First-principles data

NaBa3N in P63/mmc, #194 by PBEsol => calculated band gap 0.00 eV; vs experiment: band gap 0 eV (metallic, no gap)
MgNi5(010) surface in Cmmm, #65, 10.7 Å slab by HSE06 => calculated band gap 0.00 eV
InAl4PSb4 in I-4, (100) surface, 9.6 Å film by HSE06 => calculated band gap 0.97 eV
MnFe2Co3 in Cmmm, #65 by r2SCAN => calculated band gap 0.00 eV
Cd6S5Te(100) surface in C2, #5, 18.9 Å slab by HSE06@PBE => calculated band gap 1.90 eV
AsTe2(11-20) surface in P-3m1, #164, 14.5 Å slab by HSE06 => calculated band gap 0.00 eV
Sr3Zn3Cd2InGa6 in C2, #5 by PBEsol => calculated band gap 0.00 eV
ZrTiPt2Si2(010) surface in Pmc21, #26, 22.3 Å slab by HSE06 => calculated band gap 0.00 eV
Pt3Cu2(110) surface in P4/m, #83, 12.9 Å slab by r2SCAN => calculated band gap 0.00 eV
Y4CoIrPd in P2/m, #10 by r2SCAN => calculated band gap 0.00 eV
V3Au2 in I4/mmm by HSE06 => calculated band gap 0.00 eV
NiAuIn4(101) surface in P4/mmm, #123, 3.7 Å slab by HSE12 => calculated band gap 0.00 eV
Zn2GaNO2 in Cmc21, (100) surface, 14.4 Å film by HISS => calculated band gap 3.59 eV
Zr4NiCu in P4/mcc, #124 by HISS+SOC => calculated band gap 0.00 eV
PtAg2Cu3(11-20) surface in R3m, #160, 6.8 Å slab by PBEsol => calculated band gap 0.00 eV
IrBiP(110) surface in P21/c, #14, 8.6 Å slab by HSE12s => calculated band gap 0.00 eV